DFT results

## ordered Si0.5Ge0.5 (space group Pmna), biaxially strained by -3% in the (001) plane, cell otherwise fixed
r²SCAN results
mean distance to the closest neighbouring atom: 2.334 Å
shortest Si–neighbor distance in the first coordination shell: 2.314 Å
maximum first-shell Si–neighbour separation r_max: 2.354 Å

## GaBN2 (space group R3m)
WC results
m_e*: 0.44 m0

## ordered W0.5Mo0.5N (space group Imm2), -0.5% strain applied along the [010] axis
PBEsol results
density of states N(E) averaged over approximately E_F ± 0.2 eV: 0.412 states/eV per atom
E(ε) − E(0): 0.539 meV per atom
uniaxial stress (+ tensile, − compressive): -3.530 GPa

## Ta3NbN4O4 (space group Cm)
PBEsol results
formation enthalpy: -1.96 eV atom⁻¹

## TiSn2S4Se2, 2D slab
HSE06 results
remark: doubtful
electron affinity (EA): 5.57 eV

## C (space group Fd-3m)
HSEsol results
computed E_gap: 5.25 eV
measured: band gap 5.45 eV (diamond, 298 K)

## Sc2InGaS6 (space group Cm), +2% biaxial strain in the (001) plane
PBEsol results
computed lowest direct band-gap energy E_dir: 1.675 eV

## Fe2As (space group P4/nmm)
LDA results
net spin moment: 0.00 Bohr magnetons per atom

## Sn6SiO8 (space group P63mc)
HSE06@PBE results
computed E_gap: 2.39 eV

## Ge3Si5 (space group P3m1), -1.5% biaxial strain in the (0001) plane, other dimensions held
PET-MAD-S 1.6 (machine-learned potential) results
remark: without LO-TO splitting
ω_max(Γ): 504 cm⁻¹

## In2SeS (space group P21/m)
PET-OMAD-S+D3(BJ) (machine-learned potential) results
mean atomic volume: 22.6 Å3/atom

## Sr2HfSnO6 (space group I4/m)
PBEsol results
mean atomic volume: 13.3 Å3/atom

## half-Heusler TiCoSb (space group F-43m), biaxially strained by +2.4% in the (111) plane, cell otherwise fixed
PBE results
remark: without LO-TO splitting
ω_max(Γ): 234 cm⁻¹
measured: unstrained TiCoSb (half-Heusler, F-43m): highest zone-centre phonon 264 cm⁻¹ (300 K, Raman spectroscopy)

## Sr2HfZrO6 (space group Fm-3m), at 5 GPa
PBEsol results
lattice parameter a: 8.163 Å
ρ: 6.606 g cm⁻³
mean distance to the closest neighbouring atom: 2.209 Å
shortest Sr–neighbor distance in the first coordination shell: 2.886 Å
maximum first-shell Sr–neighbour separation r_max: 2.886 Å
ΔV/V_0: -2.740 %

## CaReH9 (space group P63/mmc)
PBE results
bulk modulus K: 42 GPa

## SnCSi6 (space group P-42m)
PBE results
mean atomic volume: 19.0 Å3/atom

## Sr2CrAlO5 (space group Ima2)
r²SCAN results
highest spin moment of any atom: 2.810 μ_B

## TiSiC2 (space group P3m1), biaxially strained by -1.5% in the (0001) plane
GW (G0W0@PBEsol) results
computed E_gap: 1.62 eV

## YSc2InN4 (space group Pmm2), biaxially strained by +1% in the (001) plane
rSCAN results
mean atomic volume: 12.7 Å3/atom

## Ge (space group Ia-3)
PBEsol results
mean atomic volume: 21.0 Å3/atom
measured: Ge (Fd-3m): volume 22.64 Å³/atom (298 K, diffraction)

## tetragonal Cu2HgI4, -2.4% strain applied along the [110] axis
PET-MAD-S 1.6+D3(BJ) (machine-learned potential) results
mean atomic volume: 31.7 Å3/atom
measured: unstrained Cu2HgI4 (I-42m): volume 32.45 Å³/atom (diffraction)

## MgZn3Sb2S (space group P4/mmm)
r²SCAN results
density of states N(E) averaged over approximately E_F ± 0.2 eV: 0.319 states/eV per atom

## CoCu2Al2 (space group R3m), biaxially strained by +1% in the (0001) plane
EAM (force field) results
E(ε) − E(0): 1.208 meV per atom
average of the two in-plane principal stresses (tension taken as positive): 1.415 GPa

## Lu3CrO6 (space group Cmc21)
r²SCAN results
net spin moment: 0.30 Bohr magnetons per atom

## K4PtNi (space group R-3m), +2% strain applied along the [1-100] axis
PBEsol results
E(ε) − E(0): 0.558 meV per atom
uniaxial stress (+ tensile, − compressive): 0.266 GPa

## LaYLu2O6 (space group Pm), +2% uniaxial strain along [100], other dimensions held
r²SCAN results
computed E_gap: 4.04 eV

## MoSe2, sheet
HSE06 results
computed lowest direct band-gap energy E_dir: 1.904 eV

## SnSi2 (space group C2/m), +2% strain applied along the [001] axis
PBEsol results
maximum first-shell Sn–neighbour separation r_max: 2.770 Å
average transverse strain: -0.612 %

## BaSrCuO3 (space group C2/m), C2/m ordering, 44% unlike pairs
PBE results
ρ: 5.700 g cm⁻³
mean distance to the closest neighbouring atom: 2.196 Å
lattice parameter a: 13.60 Å
lattice constant b: 3.696 Å
lattice parameter c: 8.170 Å
interaxial angle β in the conventional cell: 107.3 °

## WS2 (space group Pa-3)
LDA results
remark: doubtful: it includes the strain energy of another functional's geometry
energy relative to the 2H phase: 642.4 meV per atom

## NiCu2Li (space group P4/mmm)
LDA results
C13: 134.4 GPa
C33: 169.2 GPa
C44: 102.2 GPa
Poisson's ratio from the Hill-averaged bulk and shear moduli: 0.335
longitudinal acoustic velocity (polycrystalline average): 5.293 km s⁻¹
transverse wave speed c_T in a polycrystalline solid: 2.637 km s⁻¹

## CdHgZnS3 (space group P3m1), biaxially strained by -3.6% in the (0001) plane
PBEsol results
remark: without LO-TO splitting
ω_max(Γ): 340 cm⁻¹